Computed values

Q: What does GGA-PBE give for SnGe2Si3N8 (Pm) (+2% uniaxial strain along [010])?
A: The atomic volume is 12.3 Å³/atom.

Q: What does SevenNet-l3i5 (machine-learned potential) give for CsCu2Cl3 (Cmcm) (+4.5% biaxial strain in the (001) plane)?
A: The atomic volume is 29.0 Å³/atom.
Measurements on unstrained CsCu2Cl3 (Cmcm) find a volume of 26.35 Å³/atom (diffraction).

Task: estimate the GW (G₀W₀@PBE) result for HfGeO4 (P-4m2).
Answer: calculated smallest direct gap 2.384 eV

Q: What does rVV10 give for Sn4S2TeSe (Pm) (+2.4% biaxial strain in the (001) plane)?
A: The calculated smallest direct gap is 0.776 eV.

Task: estimate the MACE-MPA-0+D3(BJ) (machine-learned potential) result for SrZr3O6 (R32).
Answer: atomic volume 13.3 Å³/atom

Task: estimate the GGA-PBEsol result for GaAl3O6 (R3) (+3% uniaxial strain along [0001]).
Answer: average transverse strain -0.562 %

Q: What does rigid-ion Morse (force field) give for Ba2ZrTiO6 (P4/mmm) (-3% biaxial strain in the (110) plane)?
A: The atomic volume is 13.3 Å³/atom.

Task: estimate the MACE-MPA-0 (machine-learned potential) result for BaLaBiI8 (C2).
Answer: E_form -1.29 eV per atom

Q: What does GGA-PBEsol give for AlGaMgO4 (R3m)?
A: The calculated band gap is 2.93 eV.

Q: What does HSE give for BiRuLa2O6 (R3) (at 5 GPa)?
A: The largest local spin magnetic moment μ_spin is 0.817 μB.

Task: estimate the GW (G₀W₀@PBE) result for Cs2ClBr (Fm-3m).
Answer: calculated smallest direct gap 7.277 eV

Q: What does GGA-PBE give for MgZn5O6 (Cm) (+1.6% biaxial strain in the (001) plane)?
A: The lattice parameter a is 12.19 angstrom, the length of lattice vector b is 3.347 angstrom, the cell length c is 7.637 angstrom, the D_calc is 4.936 g/cm3, the average distance from each atom to its closest neighbor is 2.006 angstrom and the min. O–1NN distance is 1.992 angstrom.

Q: What does GGA-PBE give for HfWO5 (Amm2)?
A: The atomic volume is 14.4 Å³/atom.

Q: What does GFN1-xTB (tight binding) give for Ga3AlAs3Sb (Amm2)?
A: The Debye characteristic temperature from elastic data is 260.9 K.

Task: estimate the r²SCAN result for Fe3Ni2 (C2/m).
Answer: electronic density of states near the Fermi level (within about 0.2 eV) 0.817 states/eV per atom, degree of spin polarisation around EF -68.58 % and largest local spin magnetic moment μ_spin 2.790 μB
Experimentally, Fe0.6Ni0.4 (alloy, Fm-3m) has an ordered moment of 2.44 μB (polycrystal, for Fe, 298 K, disordered, neutron scattering).

Task: estimate the SevenNet-l3i5 (machine-learned potential) result for Ti4Cr2AlSn (R-3m).
Answer: bulk modulus B 154 GPa